Task: estimate the r2SCAN result for Cu<sub>2</sub>HgPbSe<sub>4</sub> (space group #38).
Answer: volume 25.7 Å³/atom

Task: estimate the PBEsol result for FeCoAl<sub>2</sub> (space group #225).
Answer: volume 11.3 Å³/atom

Task: estimate the MS2 result for Sc<sub>4</sub>P<sub>3</sub>Se (space group #221).
Answer: volume 19.1 Å³/atom

Task: estimate the BLYP+D3(BJ) result for AlIn2GaN4 (space group I-4).
Answer: volume 13.4 Å³/atom

Task: estimate the r2SCAN result for Ti<sub>2</sub>Pd<sub>3</sub>Au<sub>4</sub> (space group #12).
Answer: volume 16.0 Å³/atom

Task: estimate the HSE06 result for silver aluminum diselenide (AgAlSe<sub>2</sub>) (space group #115).
Answer: volume 24.7 Å³/atom
Experimentally, AgAlSe2 (I-42d) has a volume of 23.83 Å³/atom (diffraction).

Q: What does r2SCAN give for germanium (Ge) (space group #139)?
A: The volume is 24.2 Å³/atom.
In the lab, Ge (Fd-3m) shows a volume of 22.63 Å³/atom (diffraction).

Q: What does PBEsol give for SnGeSi<sub>4</sub> (space group #119)?
A: The volume is 22.6 Å³/atom.

Task: estimate the r2SCAN result for lithium hydrogen selenide (LiHSe) (space group #40).
Answer: volume 18.3 Å³/atom

Task: estimate the HISS result for Lu<sub>3</sub>Ru<sub>2</sub>Ni (space group #123).
Answer: volume 18.2 Å³/atom

Q: What does PET-OMat-S (machine-learned potential) give for Zr<sub>6</sub>FeSn<sub>2</sub> (space group #189)?
A: The volume is 21.5 Å³/atom.

Q: What does PBEsol give for MgHfTiO<sub>5</sub> (space group #36)?
A: The volume is 12.2 Å³/atom.

Task: estimate the PBEsol result for Zr<sub>4</sub>PtCu (space group #123).
Answer: volume 19.2 Å³/atom

Task: estimate the SevenNet-0 (machine-learned potential) result for Hf<sub>3</sub>Ir<sub>5</sub> (space group #55).
Answer: volume 16.6 Å³/atom

Task: estimate the PET-OMat-S (machine-learned potential) result for Na<sub>2</sub>LaReN<sub>4</sub> (space group #5).
Answer: volume 17.9 Å³/atom

Q: What does PET-MAD-S 1.6 (machine-learned potential) give for Cs2Cd2SPo2 (space group C2/m)?
A: The volume is 39.2 Å³/atom.

Task: estimate the r2SCAN-L result for CsRbInBiI<sub>6</sub> (space group #216).
Answer: volume 49.6 Å³/atom

Task: estimate the SevenNet-0 (machine-learned potential) result for Sn2SbTe4 (space group Fdd2).
Answer: volume 36.2 Å³/atom

Q: What does r2SCAN give for TiTaCo<sub>2</sub>Al<sub>2</sub> (space group #6)?
A: The volume is 13.8 Å³/atom.

Q: What does HSE06 give for bismuth metasilicate (Bi<sub>2</sub>SiO<sub>5</sub>) (space group #36)?
A: The volume is 14.1 Å³/atom.

Q: What does PBEsol give for Hf<sub>6</sub>Sn<sub>2</sub>Ge (space group #189)?
A: The volume is 20.6 Å³/atom.

Task: estimate the r2SCAN result for ScPt2In (space group P4/mmm).
Answer: volume 17.6 Å³/atom

Q: What does r2SCAN give for TaV<sub>2</sub>Ge<sub>6</sub> (space group #21)?
A: The volume is 15.0 Å³/atom.

Q: What does PBEsol give for CuAg<sub>3</sub>Zn<sub>2</sub>Zr<sub>2</sub>Se<sub>8</sub> (space group #5)?
A: The volume is 24.2 Å³/atom.

Q: What does PET-OMat-S (machine-learned potential) give for ZrAuGa (space group P63mc)?
A: The volume is 18.9 Å³/atom.

Q: What does PBEsol give for BiInO3 (space group Pnma)?
A: The volume is 13.7 Å³/atom.
When it is measured, the volume is 13.99 Å³/atom (diffraction).

Task: estimate the r2SCAN result for NiOsAl<sub>4</sub>B<sub>4</sub> (space group #83).
Answer: volume 10.1 Å³/atom

Task: estimate the r2SCAN+rVV10 result for Nb<sub>2</sub>IrCo<sub>3</sub> (space group #194).
Answer: volume 13.2 Å³/atom

Task: estimate the PET-OMat-S (machine-learned potential) result for LaPtAs (space group #109).
Answer: volume 23.0 Å³/atom

Task: estimate the HSE06 result for In<sub>3</sub>Se<sub>4</sub> (space group #227).
Answer: volume 27.7 Å³/atom

Q: What does HSE06 give for Co<sub>2</sub>HfSi<sub>2</sub> (space group #69)?
A: The volume is 13.0 Å³/atom.

Q: What does r2SCAN give for Ba<sub>4</sub>ZnCuH<sub>12</sub> (space group #65)?
A: The volume is 13.5 Å³/atom.